Simulation summary

| Formula | Symmetry | System | Method | Result | experiment |
|---|---|---|---|---|---|
| tetragonal WSi2 | I4/mmm | - | DFT-r2SCAN | lattice constant a 3.212 Å; lattice constant c 7.804 Å | a = 3.22, c = 7.87 Å (body-centered tetragonal, X-ray diffraction) |
| Al3 Ni1 Y1 | Pnma, no. 62 | axes b < a < c | DFT-r2SCAN | lattice constant a 8.121 Å; lattice constant b 4.029 Å; lattice constant c 10.609 Å | a = 8.153 Å (polycrystal, X-ray powder diffraction, on the paper's own axes) |